- LiSbPoO$_{6}$ (P312): r²SCAN (remark: without LO-TO splitting) highest zone-center phonon 634 cm-1
- RbTaB$_{2}$O$_{6}$ (Cm): r²SCAN static dielectric constant 16
- LiPaN$_{2}$ (R$\bar{3}$m): optB86b-vdW formation energy -1.5 eV/atom
- Li5Au5Zn6Al4 (I4): r²SCAN density 8.63 g/cm³, energy above competing phases 2 meV/atom, cohesive energy 2.83 eV/atom, states at Fermi level 0.20 per eV per atom
- CoP$_{2}$ (P2$_{1}$/c): GGA-PBEsol static dielectric constant 34
- CdSbBr$_{2}$ (P$\bar{3}$m1): r²SCAN+D4 density-of-states mass of the electrons 0.23 mₑ, electrons' least distance to the next band, among the states near their edge 0.63 eV, electron mass in the lightest direction 0.25 mₑ, electron mass in the heaviest direction 0.25 mₑ, electrons' distance to the next band at their edge 0.84 eV, density-of-states mass of the holes 1.12 mₑ
- DyPtGa (Pnma): a learned potential, Reuss's bound at 300 K, on a structure that the potential relaxed and DFT didn't Reuss bulk modulus at 300 K by a learned potential 119.7 GPa
- PtGaGe (F$\bar{4}$3m): PBEsol with the coupling to phonons Sommerfeld coefficient γ 3.58 mJ/(mol K²)
- Cd(SCN)$_{2}$ (P2$_{1}$/c): r²SCAN (remark: without LO-TO splitting) highest zone-center phonon 2115 cm-1
- CsRbPtC$_{2}$ (P3m1): HSE calculated least direct gap 1.93 eV
- LiPdH (I4$_{1}$22): r²SCAN magnetic moment 0.0 μB/atom
- TcAlGe (C2/m): r²SCAN electron mass in the lightest direction 0.41 mₑ, electron mass in the heaviest direction 0.83 mₑ, density-of-states mass of the electrons 0.82 mₑ, electrons' distance to the next band at their edge 1.03 eV, electrons' least distance to the next band, among the states near their edge 0.71 eV, hole mass in the lightest direction 0.38 mₑ
- Li$_{2}$PdGe$_{2}$ (I4$_{1}$/amd): r²SCAN volume 16 Å³/atom
- LiZnP (F-43m): r²SCAN density 3.69 g/cm³, energy above competing phases -132 meV/atom, cohesive energy 2.80 eV/atom
- CuAlS$_{2}$ (I$\bar{4}$2d), temperature: 300: Boltzmann equation in PET-MAD, on a structure that the potential relaxed and DFT didn't mean lattice thermal conductivity at 300 K by the Boltzmann equation in a learned potential 5.14 W/(m K), lattice thermal conductivity in its best direction at 300 K by the Boltzmann equation in a learned potential 5.17 W/(m K), lattice thermal conductivity in its worst direction at 300 K by the Boltzmann equation in a learned potential 5.13 W/(m K), ratio of the best direction's lattice thermal conductivity to the worst's at 300 K by the Boltzmann equation in a learned potential 1.01, mean lattice thermal conductivity with one isotope of each element at 300 K by the Boltzmann equation in a learned potential 5.16 W/(m K), mean width of the phonons, as a share of their frequency, at 300 K by the Boltzmann equation in a learned potential 2.9 %
- LiNiH3 (Pm-3m): phonons alone in PBEsol, at 300 K mean free path of electrons at 300 K 24.9 nm
- Ca$_{2}$CuZn$_{2}$P$_{3}$ (P6$_{3}$/mmc): r²SCAN volume 19 Å³/atom [measured: volume = 19.04 Å³/atom (diffraction)]
- Ga$_{4}$SbAs$_{2}$P (I$\bar{4}$2m): HSE calculated least direct gap 1.26 eV, density 5.11 g/cm³, energy above competing phases 24 meV/atom
- TlHS (P21): HSE06+D3 calculated least direct gap 2.43 eV, density 6.14 g/cm³, energy above competing phases 24 meV/atom
- La$_{2}$MgTiO$_{6}$ (P2$_{1}$/c): HSE calculated least direct gap 3.33 eV
- ScOF (I4/mmm): HSE formation energy -3.9 eV/atom
- CaPbBr$_{4}$ (Fdd2): optB86b-vdW magnetic moment 0.0 μB/atom
- YNiH$_{3}$ (Cmcm): r²SCAN volume 9 Å³/atom
- Zr$_{2}$AsTe (P6$_{3}$/mmc): r²SCAN magnetic moment 0.0 μB/atom
- Yb2OF2 (P-3m1): r²SCAN density 9.50 g/cm³, cohesive energy 5.32 eV/atom, states at Fermi level 0.209 per eV per atom
- BaZnPF (P4/nmm): HSE magnetic moment 0.0 μB/atom
- PaNpCo$_{2}$ (P222$_{1}$): r²SCAN volume 16 Å³/atom
- K3BiF6 (Fm-3m): HSE06, of the electrons alone, at long wavelengths birefringence 0.000, refractive index 1.410
- Sr2O(CO3) (Amm2): LDA, for one domain at 0 K size of the longitudinal piezoelectric coefficient d along c 4.8 pC/N
- ZrRuRhCu (F$\bar{4}$3m), wavelength: 633, thickness: 10: r²SCAN, from the optical spectrum plasma energy of the free electrons 4.41 eV
- Zr3NbC2N2 (R-3m): r²SCAN calculated band gap 0.0 eV
- ZrNbNi6 (P-6m2): r²SCAN magnetic moment 0.0 μB/atom